ordered InAs0.4Sb0.6 (R3m) / r2SCAN (remark: without LO-TO splitting) / highest zone-center phonon frequency 213 cm-1
AuZn (P-6m2), keeping the AuAl lattice / PET-OMAD-S (machine-learned potential) (remark: without LO-TO splitting) / highest zone-center phonon frequency 158 cm-1
orthorhombic SrCuO2, shear strain of +3.6% between the [010] and [001] directions / PET-OMat-S (machine-learned potential) (remark: without LO-TO splitting) / highest zone-center phonon frequency 555 cm-1; vs expt.: unstrained SrCuO2 (Cmcm): highest zone-centre phonon = 580 cm⁻¹ (single crystal, polarized far-infrared reflectivity fit)
L21 TiCu2Al, biaxial ε_∥ = -1.6%, (001) plane / EAM (force field) (remark: without LO-TO splitting) / highest zone-center phonon frequency 251 cm-1
ordered CaTiSn0.5Si0.5O5 (C2), biaxial ε_∥ = +2.25%, (010) plane / HSE06 (remark: without LO-TO splitting) / highest zone-center phonon frequency 929 cm-1
scheelite-type yttrium vanadate (I41/a) / r2SCAN (remark: without LO-TO splitting) / highest zone-center phonon frequency 848 cm-1; vs expt.: highest zone-centre phonon = 828 cm⁻¹ (Raman scattering)
Y3Te2Se (P-3m1) / r2SCAN (remark: without LO-TO splitting) / highest zone-center phonon frequency 199 cm-1
TiAgZn2 (Fm-3m) / r2SCAN (remark: without LO-TO splitting) / highest zone-center phonon frequency 242 cm-1
Ti2AgAl3 (Cmmm), biaxial ε_∥ = -1.5%, (010) plane / HSE06 (remark: without LO-TO splitting) / highest zone-center phonon frequency 358 cm-1
HfNbF6 (Fm-3m) / r2SCAN (remark: doubtful: a missing or small moment may come from starting with too little spin, or none; without LO-TO splitting) / highest zone-center phonon frequency 540 cm-1
LiBeN (P21/c) / PBEsol (remark: without LO-TO splitting) / highest zone-center phonon frequency 1022 cm-1
ordered Cs0.25Rb0.25K0.5CdAs (C2/m), uniaxial [001] strain of +1.2% / PBEsol (remark: without LO-TO splitting) / highest zone-center phonon frequency 199 cm-1
Ta2AlC MAX phase (P63/mmc), -3% biaxial strain in the (11-20) plane / PBEsol (remark: without LO-TO splitting) / highest zone-center phonon frequency 737 cm-1
L12 TiCo3 (Pm-3m), -2.4% biaxial strain in the (110) plane / r2SCAN (remark: doubtful; without LO-TO splitting) / highest zone-center phonon frequency 327 cm-1
phenacite-type trigermanium tetranitride, pressurized to 10 GPa / PBEsol (remark: without LO-TO splitting) / highest zone-center phonon frequency 945 cm-1; vs expt.: Ge3N4 (Fd-3m) at ambient pressure: highest zone-centre phonon = 854 cm⁻¹ (polycrystal, Raman)
Ba2SrO3 (P-3m1) / LDA (remark: without LO-TO splitting) / highest zone-center phonon frequency 420 cm-1
SnHgSeTe (Pmc21) / optB88-vdW (remark: without LO-TO splitting) / highest zone-center phonon frequency 159 cm-1
YScIn2N4 (I4/mmm), pressurized to 8 GPa / HSE06 (remark: without LO-TO splitting) / highest zone-center phonon frequency 541 cm-1
Lu2TaBiO8 (C2) / PBEsol (remark: without LO-TO splitting) / highest zone-center phonon frequency 772 cm-1
Pb3ZnSTe2Se (Pm), +2.4% strain along [001], no Poisson relaxation / PBEsol (remark: without LO-TO splitting) / highest zone-center phonon frequency 205 cm-1
GePbCSn (Cc), pressurized to 5 GPa / r2SCAN (remark: without LO-TO splitting) / highest zone-center phonon frequency 592 cm-1
Ti2AuNiAl2 (P-6m2) / PBEsol (remark: without LO-TO splitting) / highest zone-center phonon frequency 360 cm-1
YIn2SbTe6 (Pm), on the lattice of BiIn2SbTe6 / r2SCAN+rVV10 (remark: without LO-TO splitting) / highest zone-center phonon frequency 184 cm-1
Pt3Cd (Pm-3m), biaxial ε_∥ = -0.8%, (001) plane / GAM (remark: without LO-TO splitting) / highest zone-center phonon frequency 192 cm-1